DFT results

compound	space group	case	method	result	lab value
SO2Cl2	#43	at a pressure of 4 GPa	vdW-DF-cx	frequency of the lowest Γ-point optical mode (negative values denote imaginary frequencies) -71.18 cm-1	-
Co3Al2Ge	Cmmm	on the lattice of Co3Ga2Ge	r2SCAN meta-GGA	frequency of the lowest Γ-point optical mode (negative values denote imaginary frequencies) 131.0 cm-1	-
Zr3Te2Se	#155	-	r2SCAN meta-GGA	frequency of the lowest Γ-point optical mode (negative values denote imaginary frequencies) 113.4 cm-1	-
NaBiHf2O6	#146	under uniaxial strain of +3% in the [11-20] direction	r2SCAN meta-GGA	frequency of the lowest Γ-point optical mode (negative values denote imaginary frequencies) 87.36 cm-1; average electronic part of the relative permittivity 4.599; zero-frequency electronic refractive index (directional average) 2.145	-
Li2ZnGeS2Se2	C2	-	DFT (PBEsol)	frequency of the lowest Γ-point optical mode (negative values denote imaginary frequencies) 78.14 cm-1; average electronic part of the relative permittivity 5.849; zero-frequency electronic refractive index (directional average) 2.418	-
HfIr2Cu	P4/mmm	-	HSE06 hybrid DFT	frequency of the lowest Γ-point optical mode (negative values denote imaginary frequencies) 104.1 cm-1	-
Co4Pt	#71	-	EAM (force field)	frequency of the lowest Γ-point optical mode (negative values denote imaginary frequencies) 74.97 cm-1	-
CrB-type SrSi	-	-	HSE06 hybrid DFT	frequency of the lowest Γ-point optical mode (negative values denote imaginary frequencies) 112.0 cm-1	-
Sr2AuP	R3m	-	DFT (PBEsol)	frequency of the lowest Γ-point optical mode (negative values denote imaginary frequencies) 60.58 cm-1	-
rhombohedral LaAlO3	#167	-	r2SCAN meta-GGA	frequency of the lowest Γ-point optical mode (negative values denote imaginary frequencies) 33.50 cm-1; isotropic average of the lattice thermal conductivity tensor at 300 K 10.46 W/mK; lattice thermal conductivity κ⊥ (normal to c) at 300 K 9.750 W/mK; κL along the c axis at 300 K 11.89 W/mK; average κL at 300 K (isotopically pure) 10.47 W/mK	thermal conductivity 9 W/(m K) (295 K), thermal conductivity 11.5 W/(m K) (295 K, dc heated bar), thermal conductivity 0.32 W/(cm K) (single crystal, substrate at superconducting YBCO bolometer operating temperature)
Mn6SiGe2	#189	-	DFT (PBEsol)	frequency of the lowest Γ-point optical mode (negative values denote imaginary frequencies) 130.4 cm-1	-
trigonal BaSi2	-	-0.75% biaxial strain parallel to (10-10)	SevenNet-0 (machine-learned potential)	frequency of the lowest Γ-point optical mode (negative values denote imaginary frequencies) 61.50 cm-1	-